Benchmark for K2Dy4Cu4S9 (C2/m)

Volume
- calculated, r²SCAN+rVV10: 20.77 Å³/atom
- calculated, DFT (PBE): 21.51 Å³/atom
- calculated, DFT (r2SCAN): 21.12 Å³/atom
- experiment: 21.20 Å³/atom (diffraction)